| formula | space group | system | method | calculated minimum direct energy gap [eV] | expt. |
|---|---|---|---|---|---|
| CuAu-ordered Ga2PAs | P-4m2 | - | PBE0@PBE | 2.606 | GaP0.5As0.5 (alloy, F-43m): smallest direct gap 2.04 eV (polycrystal, 1e+17 carriers per cm³, 300 K, electroreflectance) |
| α-GeTe | R3m | biaxially strained by -2% in the (0001) plane | PBE0@PBE | 1.607 | - |
| O3-RhNaO$_2$ | R-3m | - | SCAN | 2.047 | band gap 1.8 eV (298 K, UV-vis diffuse reflectance) |
| half-Heusler PtHfGe | F-43m | - | HSE06@PBE | 1.982 | - |
| β-BeO | - | +2.25% shear deformation between [100] and [001] | DFT-PBEsol | 7.128 | unstrained BeO (wurtzite, P63mc): band gap 10.6 eV |
| CaC2-I | I4/mmm | at 10 GPa | DFT (r2SCAN) | 2.360 | - |
| AlN | - | biaxially strained by +1% in the (0001) plane | GW (G0W0@PBEsol) | 5.733 | unstrained AlN (wurtzite, P63mc): band gap 6.2 eV (298 K) |
| β-Li$_3$Sb | - | uniaxial strain ∥ [111]: +1% | GW (G0W0@PBE) | 3.033 | Li3Sb (Fm-3m): smallest direct gap 3.1 eV (film, optical) |
| zinc-blende CdSe | F-43m | biaxially strained by +0.8% in the (001) plane | WC | 0.385 | unstrained CdSe (zincblende, F-43m): band gap 1.7 eV (300 K) |
| trigonal GaBPSb | P3m1 | under 6 GPa | HSE06@PBE | 1.757 | - |
| rhombohedral B$_2$PSb | R3m | under biaxial strain of +3% in the (0001) plane, other dimensions fixed | DFT-PBE | 1.121 | - |
| InP | - | +1.5% strain along the [001] axis, no transverse cell relaxation | GW (G0W0@PBE) | 1.165 | unstrained InP (F-43m): band gap 1.3 eV (300 K) |
| rhombohedral BiNaS$_2$ | R-3m | - | HSE06@PBE | 2.252 | BiNaS2 (alloy, Fm-3m): band gap 1.4 eV (nanostructure, optical absorption) |
| B1 MgS | - | - | GW (G0W0@PBE) | 5.261 | - |
| cubic SrCl$_2$ | - | - | HSE06@PBE | 6.844 | band gap 7.5 eV (Cl K and L2) |
| AlSb | - | uniaxial strain ∥ [110]: +3% | DFT-PBE | 1.039 | unstrained AlSb (zincblende, F-43m): smallest direct gap 2.3 eV (0 K, at zone centre) |